First-principles data

| Formula | Symmetry | System | Theory | Result | measured |
|---|---|---|---|---|---|
| KTaB$_{2}$O$_{6}$ | R$\bar{3}$ | - | DFT-r2SCAN | D$_{calc}$ 4.47 g/cc; energy above the convex hull of competing phases 6 meV per atom; energy of cohesion 6.56 eV per atom | - |
| InSe: monolayer InSe with 2 O added and 1 Se removed, structure a2ad58 | - | - | DFT-r2SCAN | energy change from the start -1.64 eV | - |
| cubic Na3SbSe4 | I-43m | - | r2SCAN+rVV10 | volume per atom 25.6 Å³/atom | volume 26.38 Å³/atom (diffraction) |
| Pd$_{2}$Sr$_{2}$Na | Immm | (112) surface plane | DFT-r2SCAN | vacuum work function 2.75 eV | - |
| GaLi$_{3}$Cs$_{2}$O$_{4}$ | Ibam | - | DFT-r2SCAN | formation energy -1.92 eV per atom | - |
| Ce$_{4}$Li$_{2}$N$_{4}$Se$_{3}$ | R$\bar{3}$m | (0001) surface plane | r2SCAN+rVV10 | ionisation energy 3.94 eV | - |
| NaCl-type rubidium hydride | - | - | DFT-r2SCAN | formation energy -0.26 eV per atom | formation enthalpy -52.3 kJ/mol (powder, tabulated standard enthalpy of formation) |
| AuRbTe | P6$_{3}$/mmc | (11$\bar{2}$0) surface plane | DFT-PBE | ionisation energy 4.01 eV | - |
| Pr$_{4}$O$_{4}$Se$_{3}$ | Amm2 | (010) surface plane | the study of adsorption in HSE06 (starting from r2SCAN's structures) | ΔE_H* (HSE06) -1.86 eV | - |
| Si: silicon with 1 Cu and 1 Li added, in charge state +1, structure 2d4bb4 | - | - | PBEsol | energy change from the start -1.00 eV | - |
| LaZr3N5 | Cm | - | DFT-r2SCAN | formation energy -1.70 eV per atom | - |
| VTi$_{4}$GaO$_{12}$ | P1 | - | r2SCAN+rVV10 | magnetic moment 0.00 μB per atom | - |
| K2HfF6 | C2/c | - | DFT-r2SCAN | volume per atom 14.2 Å³/atom | - |
| KAs$_{4}$O$_{6}$F | C2/m | - | HSE06+D3 | formation energy -1.44 eV per atom | - |
| ZnBe$_{3}$Po$_{2}$Te$_{2}$ | Pm | - | r2SCAN+rVV10 | D$_{calc}$ 6.34 g/cc; energy above the convex hull of competing phases 32 meV per atom; energy of cohesion 3.20 eV per atom | - |
| configuration 362082 of the (+1 F, +2 H, −1 O) defect with charge +1 in m-HfO$_{2}$ | - | - | PBEsol | energy change from the start -0.62 eV | - |
| Ir$_{2}$CsB$_{2}$ | I4/mmm | - | DFT-r2SCAN | magnetic moment 0.00 μB per atom | - |
| Cu$_{2}$TlS$_{2}$ | I4/mmm | (001) surface plane | DFT-PBE | surface energy γ 0.12 J/m^2 | - |
| GaAs with 10^20.1 beryllium dopant atoms per cubic centimetre, synthesized at 900 °C with the anion share set to 0.56 | - | - | HSE (33% exact exchange) defect energies in mass action | log₁₀ of the hole density in cm⁻³ 20.09; log₁₀(solubility/cm⁻³) 20.22; supersaturation Δμ -0.0529 eV | - |
| Os$_{2}$RuRe$_{2}$ | P6$_{3}$/mmc | (0001) surface plane | PET-MAD, on a structure that it relaxed and DFT didn't | E$_{ads}$(H) (MLIP relaxation and energy) -0.45 eV; E$_{ads}$(N) (MLIP relaxation and energy) -0.82 eV; MLIP adsorption energy difference (H minus N) at MLIP-optimized geometries 0.37 eV | - |
| Zr$_{3}$Si$_{5}$/Si interface with 3/3 ML Ga in plane 1 and a doping concentration of 2.5 × 10²⁰ cm⁻³ | - | - | LDA | work of separation per unit area 3.00 J/m^2; Fermi-level depth (in the slab's own bands) 0.00 eV; log₁₀ ρ$_{c}$,n -9.05 Ω cm²; common logarithm of the p-contact specific contact resistance -8.89 Ω cm² | - |
| TlAsSe2 | No. 4 | - | DFT-HSE06 | calculated band gap 1.88 eV | - |
| Rh3Ti with 5% V for Ti | - | - | PBE | glide-plane antiphase boundary energy γ$_{APB}$ 315 mJ/m²; energy per unit area of an APB on the cross-slip plane 303 mJ/m²; lattice parameter change on solute addition -0.250 % | - |
| CN/3C-SiC(111) (C face, ε = −3%) | - | - | LDA | grafting reaction energy 0.756 eV per site; ionisation energy 11.5 eV; vacuum level relative to the conduction band minimum 10.4 eV | - |